First-principles data

Ru5Mo in P-3m1 | SevenNet-l3i5 (machine-learned potential) | ΔEf 0.04 eV/atom
ZrTa2MoSi8 in C222 | GGA-PBE | ΔEf -0.44 eV/atom
InNa7O4 in C2/m | GGA-PBE | ΔEf -0.92 eV/atom
VMo3S6Se2 in Pm | MACE-MPA-0 (machine-learned potential) (remark: doubtful: it includes the strain energy of another functional's geometry) | ΔEf -0.80 eV/atom
V2Se5 in I4/mmm | GGA-PBE | ΔEf -0.20 eV/atom
In4Se3S in P3m1 | PET-OMAD-S+D3(BJ) (machine-learned potential) | ΔEf -0.46 eV/atom
Ir3MnN in Pm-3m | PET-OMat-S (machine-learned potential) (remark: not the ground state) | ΔEf 0.49 eV/atom
YInGa2Al2As6 in Cm | GGA-PBEsol | ΔEf -0.37 eV/atom
NbZr2Al3N6 in P3m1 | MACE-MPA-0 (machine-learned potential) | ΔEf -1.21 eV/atom
SnSi2O6 in C2 | RPBE | ΔEf -2.07 eV/atom
La5Sb3 in P63/mcm | PBE+D3(BJ) | ΔEf -1.04 eV/atom [experiment: formation enthalpy = -853.7 kJ/mol (300 K, direct-reaction isoperibol calorimetry)]
BaSc2ZrO6 in I-42m | SevenNet-l3i5 (machine-learned potential) | ΔEf -3.16 eV/atom